Calculated properties

* monoclinic Cu2GeS3 (space group Cc): HSE calculated min. direct gap 1.151 eV [experimental value: band gap 1.59 eV (exciton photoluminescence)]
* HgTe (mercury telluride) (space group F-43m), (1 1 0)-oriented surface, 4.6 Å film: GGA-PBEsol calculated min. direct gap 1.324 eV [experimental value: bulk HgTe (F-43m): band gap 0.0 eV (300 K)]
* LiAlH4 (lithium aluminum hydride) (space group P-43m), (1 1 0)-oriented surface, 8.5 Å film: HSE calculated min. direct gap 5.346 eV
* Ga3Al2P2As3 (space group R3m), (11-20) surface, 4.0 Å film: GGA-PBE calculated min. direct gap 1.930 eV
* alpha-Ga2O3(0001) (space group R-3c), 6.7 Å film: HSE06@PBE calculated min. direct gap 4.935 eV [experimental value: bulk Ga2O3 (corundum, R-3c): smallest direct gap 5.32 eV]
* CsAsF6(11-20) (space group R-3), 3.7 Å film: HSE06@PBE calculated min. direct gap 8.374 eV
* RbAuI3 (rubidium gold iodide) (space group C2/m), (0 1 0)-oriented surface, 11.8 Å film: optB88-vdW calculated min. direct gap 0.635 eV
* InN (indium nitride) (space group F-43m), (1 1 0)-oriented surface, 5.4 Å film: LDA calculated min. direct gap 0.755 eV [experimental value: bulk InN (zincblende, F-43m): band gap 0.61 eV (direct)]
* Mg2PCl (space group P3m1): RPBE calculated min. direct gap 2.013 eV
* hexagonal ZnTe(11-20) (space group P6_3mc), 6.4 Å film: HSE06@PBE calculated min. direct gap 3.017 eV [experimental value: ZnTe (P63mc): optical gap 3.13 eV (nanostructure, 1.5 nm, (11-20) face, UV-Vis absorption)]
* GaVS4 (gallium vanadium sulfide) (space group Cmcm), (1 1 0)-oriented surface, 16.9 Å film: HSE calculated min. direct gap 1.597 eV
* ilmenite-type MgGeO3 (space group R-3), (0001) surface, 13.8 Å film: HSEsol calculated min. direct gap 5.595 eV [experimental value: bulk MgGeO3 (Pbca): optical gap 5.68 eV (polycrystal, 295 K, diffuse reflectance)]
* P2Se3 (space group P2_1/c), 2D sheet, 2 layers: HSE calculated min. direct gap 2.625 eV
* karrooite (MgTi2O5) (space group Cmcm), (001) surface, 5.0 Å film: GGA-PBE calculated min. direct gap 3.102 eV [experimental value: bulk MgTi2O5 (pseudobrookite, Cmcm): band gap 3.4 eV]
* ZrGeTe4 (space group Cmc2_1): GGA-PBE calculated min. direct gap 0.557 eV
* SnGeS2Se2 (space group Pm), 2D sheet, 2 layers: r²SCAN calculated min. direct gap 0.588 eV